Calculated properties

Crystal & Symmetry & Functional & Volume [Å³ per atom] & expt. \\
\hline
Li2SrTiO4 & I-42m & r²SCAN & 12.0 & - \\
CuNa2As & Cmcm & r²SCAN+rVV10 & 20.4 & - \\
Ba3SeS2 & P-3m1 & r²SCAN & 34.3 & - \\
NaAsF6 (sodium hexafluoroarsenate) & I4/m & r²SCAN & 15.6 & - \\
Mg5Na4Se5Cl4 & I4/mmm & r²SCAN & 21.0 & - \\
Sn2CuNb4B & I4/mcm & PBEsol & 16.3 & - \\
LiRbS & P4/nmm & r²SCAN+rVV10 & 23.1 & volume 23.67 Å³/atom (diffraction) \\
PbBa3Cl8 & Pm-3m & r²SCAN+rVV10 & 31.2 & - \\